Calculated properties

* B2 BePd (space group Pm-3m): MACE-MPA-0 (machine-learned potential) cell volume per atom 11.3 Å³/atom; vs expt.: volume 11.13 Å³/atom (diffraction)
* orthorhombic AlIn2P2As (space group Imm2): PBEsol cell volume per atom 24.5 Å³/atom